compound, symmetry, case, measured, method, remark, result
HfBaSb2O8, "C2/m, monoclinic", keeping the BaHfAs2O8 lattice, -, LAK, doubtful, orientationally averaged effective hole mass (harmonic average) 2.574 m0
C16H4Cl4N4, P-1, at 6 GPa, -, HSE06+D3, -, calculated E_g (direct) 2.225 eV
InGeTe2, "Imma, orthorhombic", -, -, WC, -, calculated electronic band gap 0.00 eV
MgHCl, "P63/mmc, hexagonal", "(11-20) biaxial strain, ε = +2.25%", -, DFT-r2SCAN, -, volume 19.9 Å3/atom
intermetallic Mg4Pt2PdAu, "R-3m, rhombohedral", -, -, DFT (LDA), -, electronic density of states near the Fermi level (within about 0.2 eV) 0.325 states/eV per atom
MgIn7La4Pt2Li2, P1, -, -, DFT-HSE06, -, calculated electronic band gap 0.00 eV
Heusler GaNi2Ti, "Fm-3m, cubic", -, -, DFT-r2SCAN, -, elastic constant C44 102.0 GPa; Poisson's ratio ν_H in the Hill approximation 0.352; longitudinal wave velocity of the polycrystalline aggregate 5.807 km s⁻¹; transverse sound velocity v_t of the polycrystalline aggregate 2.773 km s⁻¹; θ_D from the mean sound velocity 400.9 K
NbW5Mo, Fmm2, "+2% biaxial strain in the (010) plane, other dimensions held", -, DFT-r2SCAN, doubtful, elastic strain energy 25.40 meV atom⁻¹
FeCo3, P63/mmc, -, -, DFT-r2SCAN, -, theoretical density 8.715 g/cc; average nearest-neighbour interatomic distance 2.465 angstrom; lattice constant a 4.939 angstrom; c-axis lattice parameter 4.196 angstrom; mean Fe-site bond distance (CN = 12) 2.504 angstrom
rhenium tungsten telluride ReWTe4, "P-3m1, trigonal", -, -, r2SCAN+rVV10, -, electronic density of states near the Fermi level (within about 0.4 eV) 0.284 states/eV per atom; near-E_F spin polarization 52.15 %; highest spin moment of any atom 1.031 Bohr magnetons
ordered Zr0.75Ti0.25Se, "Fdd2, orthorhombic", "(100) biaxial strain, ε = -2.4%", -, PET-OMAD-S (machine-learned potential), -, "elastic strain energy 15.45 meV atom⁻¹; average in-plane normal stress (+ tensile, − compressive) -5.515 GPa"
intermetallic RuCu3Al3, "R3m, rhombohedral", uniaxial strain ε = -1% along [11-20], -, HISS, -, calculated electronic band gap 0.00 eV
double perovskite CoCa2TeO6, -, ferromagnetically ordered, "CoCa2TeO6 (P21/c): ordered moment = 2.37 μB (for Co, 2.2 K, neutron powder diffraction)", DFT-r2SCAN, -, highest spin moment of any atom 2.680 Bohr magnetons
barium lead oxide Ba4PbO5, "I4/m, tetragonal", -, -, DFT-r2SCAN, -, volume 20.5 Å3/atom
intermetallic Pt3PdNi4, "Pmm2, orthorhombic", -, -, PET-OMat-S (machine-learned potential), -, ΔH_f -0.03 eV atom⁻¹
Ga3B3N4As2, "Amm2, orthorhombic", -, -, r2SCAN+rVV10, -, calculated electronic band gap 0.00 eV
intermetallic Sc2Ir3Sn2, "R3m, rhombohedral", -, -, DFT-PBEsol, -, volume 18.1 Å3/atom
lead cadmium tin selenide Pb2CdSnSe4, "R-3m, rhombohedral", -, -, DFT-r2SCAN, -, volume 27.2 Å3/atom
intermetallic CoPtCu3Al3, "P4mm, tetragonal", -, -, DFT-r2SCAN, -, net spin moment 0.09 μ_B/atom
C28H30O2S2, "P-1, triclinic", P = 4 GPa, -, SCAN, -, calculated electronic band gap 0.50 eV
Ta4HfC4P, "I4/mmm, tetragonal", -, -, DFT-r2SCAN, -, electronic density of states near the Fermi level (within about 0.2 eV) 0.324 states/eV per atom
beryllium telluride BeTe, "F-43m, cubic", [110]–[001] shear strain: +4.5%, -, DFT-HSE06, -, average nearest-neighbour interatomic distance 2.411 angstrom; shortest Te nearest-neighbour distance 2.411 angstrom; longest center-to-vertex distance in the Te coordination polyhedron 2.467 angstrom
intermetallic Ni6PtPd, "Cm, monoclinic", -, -, DFT-PBEsol, -, mean Ni-site bond distance (CN = 12) 2.541 angstrom
Cs2TeO2F4, I4/mmm, at 3 GPa, -, DFT-HSE06, -, c-axis lattice parameter 9.665 angstrom; theoretical density 4.739 g/cc; shortest F nearest-neighbour distance 1.935 angstrom; longest center-to-vertex distance in the F coordination polyhedron 1.935 angstrom
antiperovskite SnBa3O, "Pm-3m, cubic", "(001) biaxial strain, ε = +1.5%", unstrained SnBa3O (Pm-3m): volume = 32.34 Å³/atom (diffraction), PET-MAD-S 1.6 (machine-learned potential), -, volume 33.1 Å3/atom
Be3Cd5Se6Te2, "R3m, rhombohedral", -, -, DFT-HSE06, -, calculated electronic band gap 0.85 eV
MnIrCoAl, P4/nmm, +2.4% uniaxial strain along [001], -, rVV10, -, net spin moment 1.06 μ_B/atom
tantalum niobium carbide Ta5NbC3, "P31m, trigonal", -, -, DFT-PBEsol, -, ΔH_f -0.65 eV atom⁻¹
intermetallic TaNb2Ni2Al7, "Cm, monoclinic", -, -, MACE-MPA-0 (machine-learned potential), without LO-TO splitting, highest optical phonon frequency at Γ 368 1/cm
intermetallic Nb2Ni2Zn3, "C2/m, monoclinic", -, -, DFT-PBEsol, -, electronic density of states near the Fermi level (within about 0.2 eV) 0.650 states/eV per atom
AlGa6N6Sb, "R3m, rhombohedral", -, -, PET-MAD-S 1.6 (machine-learned potential), -, isotropic shear modulus μ (Hill approximation) 47.71 GPa; Young's modulus (Voigt–Reuss–Hill average) 125.7 GPa; elastic constant C11 273.2 GPa; elastic constant C12 102.6 GPa; elastic constant C13 25.08 GPa; elastic constant C33 209.2 GPa
Si2H2Cl4, P21/c, at 4 GPa, -, r2SCAN+D3(BJ), -, lowest optical-branch frequency at the BZ center (negative for an imaginary mode) 55.22 1/cm